Th3Sn2Se8 (R-3m) was studied in r2SCAN+rVV10, where its volume per atom equals 35.4 A^3/atom.

Within r2SCAN+U, NiAs-type manganese(II) oxide (P6₃/mmc) is found to have a volume per atom of 11.0 A^3/atom. Experimentally, MnO (Fm-3m) has a volume of 10.96 Å³/atom (diffraction).

Within HSE, Be1 Ge1 O4 Sr1 (Cc) is found to have a volume per atom of 12.7 A^3/atom.

Within r²SCAN, Ir1 K1 S6 Sn2 (P6₃/mcm) is found to have a volume per atom of 27.5 A^3/atom.

gorceixite (BaAl₃(HPO₄)(PO₄)(OH)₆) (Cm) was studied in r2SCAN+rVV10, where its volume per atom equals 9.2 A^3/atom.

ordered Ba₀.₅Ca₀.₅PS₃ (P2₁) was studied in GGA-PBE, where its volume per atom equals 24.9 A^3/atom.

Within GGA-PBE, Ru2 S2 Sn1 Te1 (Pc) is found to have a volume per atom of 19.0 A^3/atom.

La3 Ni2 Pd2 Zn4 (Immm) was studied in r²SCAN, where its volume per atom equals 19.4 A^3/atom.

ordered VSe₀.₂₅S₁.₇₅ (P6₃mc) was studied in r2SCAN+rVV10, where its volume per atom equals 18.1 A^3/atom.

Within r2SCAN+rVV10, Ba1 Mg1 Te2 (Pnma) is found to have a volume per atom of 36.3 A^3/atom.

Within r²SCAN, Co1 Fe1 Te4 Tl2 (I4̄2m) is found to have a volume per atom of 30.2 A^3/atom.

Within GGA-PBE, Co1 Ni1 S4 (P2₁/c) is found to have a volume per atom of 14.3 A^3/atom.

Within r²SCAN, P1 Si2 U7 (Cm) is found to have a volume per atom of 20.5 A^3/atom.

Within HSEsol, chalcopyrite CaGeN₂ is found to have a volume per atom of 12.8 A^3/atom.

Within r²SCAN, B3 Mn1 Mo2 (Cmcm) is found to have a volume per atom of 9.8 A^3/atom.

Within r2SCAN+D3, LuAlO3 (Pnma) is found to have a volume per atom of 9.8 A^3/atom.